Computed values

Compound; Space group; Method; E_form [eV atom⁻¹]; measured
PH4Br; P4/nmm; r2SCAN+rVV10; -0.23; formation enthalpy -128 kJ/mol
Li2InBi; Fm-3m; r2SCAN+rVV10; -0.39; -
Hf3N2S; P-6m2; r2SCAN; -1.69; -
BaSn2As2; R-3m; rev-vdW-DF2; -0.61; -
MgGeN2; I-42d; r2SCAN; -0.67; -
L12 MgAg3; Pm-3m; r2SCAN; -0.12; -
As3PS6; P1; r2SCAN+D4; -0.17; -
Li4CdP2; R3m; r2SCAN+rVV10; -0.66; -
epsilon-FeSi-type nickel monosilicide; -; r2SCAN; -0.37; NiSi (Pnma): formation enthalpy -86.3 kJ/mol
KNaRhH5; Pmm2; r2SCAN; -0.34; -
Rh2Sb; Pnma; r2SCAN; -0.37; -
Ga3Sb2As; Cmc21; r2SCAN+rVV10; -0.26; -
YGe3; Cmcm; r2SCAN; -0.47; -
LaYAu4Tl2; R-3m; r2SCAN; -0.63; -
anhydrous magnesium chloride (MgCl2); Pnma; r2SCAN+rVV10; -2.22; MgCl2 (R-3m): formation enthalpy -641.83 kJ/mol (298 K)
InNbS2; P-6m2; PBEsol; -0.95; -